Calculated properties

PdSeS in #19 by HSE06 → calculated smallest direct gap 1.54 eV; vs experiment: PdSeS (alloy, Pbca): band gap = 0.65 eV
CdSbP in P41 by HSE06 → calculated smallest direct gap 1.20 eV
Ca3Ta4Nb2O12 in #35 by HSE06 → calculated smallest direct gap 2.16 eV
CuGe2BP4 in #121 by HSE06+D3 → calculated smallest direct gap 1.32 eV, density 4.36 g cm⁻³
AcSb in #225 by HSE06 → calculated smallest direct gap 0.63 eV
Tl2GaAlTe4 in #121 by HSE06 → calculated smallest direct gap 0.96 eV
Mo2Se3S in P-6m2 by HSE06 → calculated smallest direct gap 0.91 eV
rutile-type FeO2 by r²SCAN+U → calculated smallest direct gap 1.39 eV
PdB5P7O26 in #3 by HSE06 → calculated smallest direct gap 3.58 eV
MgGaAlO4 in #74 by HSE06 → calculated smallest direct gap 5.30 eV, calculated band gap with SOC 5.29 eV
LuCuO3 in #62 by r²SCAN+U+rVV10 → calculated smallest direct gap 1.23 eV, calculated band gap with SOC 1.15 eV
TlGaAlI3 in #11 by HSE06 → calculated smallest direct gap 1.98 eV
Na6AlAs3 in P63/m by HSE06 → calculated smallest direct gap 1.38 eV
Sr6La2Al4O15 in #9 by HSE06 → calculated smallest direct gap 5.60 eV, density 5.03 g cm⁻³
Cd2GeSiAs4 in #82 by HSE06 → calculated smallest direct gap 1.01 eV
Be3P2 in Pmma by HSE06 → calculated smallest direct gap 1.19 eV
Sr3W2O9 in #15 by r²SCANh → calculated smallest direct gap 4.17 eV, calculated band gap with SOC 4.10 eV, density 7.15 g cm⁻³, energy relative to competing phases 17 meV atom⁻¹
Mg2HgCdZn2As4 in #110 by HSE06 → calculated smallest direct gap 0.73 eV
BaSn5S6 in #31 by HSE06 → calculated smallest direct gap 1.59 eV
Ca4SnO5 in #87 by HSE06 → calculated smallest direct gap 2.62 eV, calculated band gap with SOC 2.49 eV
HgGeSe3 in #17 by HSE06 → calculated smallest direct gap 1.59 eV
NaVO3 in #161 by HSE06 → calculated smallest direct gap 3.68 eV; vs experiment: NaVO3 (C2/c): band gap = 3.1 eV (powder, 295 K, diffuse reflectance)
TlIn3P4 in #215 by HSE06 → calculated smallest direct gap 0.90 eV
ScOBr in Pnma by HSE06 → calculated smallest direct gap 4.60 eV, calculated band gap with SOC 4.55 eV
Rb2TlGaSn4 in #9 by HSE06 → calculated smallest direct gap 0.59 eV
Cd2ZnBe7Te10 in Pmm2 by HSE06 → calculated smallest direct gap 2.33 eV
GdCuO3 in #57 by HSE06 → calculated smallest direct gap 2.75 eV, calculated band gap with SOC 2.43 eV
WB6O12 in #148 by HSE06 → calculated smallest direct gap 4.86 eV
K2MgTiSi2 in #115 by HSE06 → calculated smallest direct gap 1.07 eV
Tl2Si2O5 in Fm-3m by HSE06 → calculated smallest direct gap 3.92 eV, calculated band gap with SOC 3.82 eV
Lu2SnS5 in #44 by HSE06 → calculated smallest direct gap 2.58 eV
Na5Ge2Se5 in #2 by HSE06 → calculated smallest direct gap 2.14 eV, calculated band gap with SOC 2.12 eV